Calculated properties

When Na3CsCl4 (space group Pm-3m) is calculated with PBEsol, the V/N is 29.4 Å3/atom. When CuLi2Sb (space group P63/mmc) is calculated with PBEsol, the electronic density of states near the Fermi level (within about 0.2 eV) is 0.084 states/eV per atom, the Hill shear modulus is 31.52 GPa, the Young's modulus (Voigt–Reuss–Hill average) is 77.34 GPa, the C11 is 130.2 GPa, the C12 is 45.15 GPa and the C13 is 8.03 GPa. When L10 CdPd is calculated with r2SCAN, the C13 is 120.5 GPa, the C33 is 153.7 GPa, the C44 is 70.97 GPa, the Voigt-Reuss-Hill Poisson ratio ν_VRH is 0.354, the polycrystalline P-wave velocity is 4.165 km/s and the transverse acoustic velocity v_T in polycrystalline form is 1.978 km/s. We ran RPBE on tetragonal HfH2 ((001)-plane biaxial strain: -1.6%) and found that its V/N is 8.9 Å3/atom. Experiment gives unstrained HfH2 (I4/mmm) a volume of 8.79 Å³/atom (diffraction).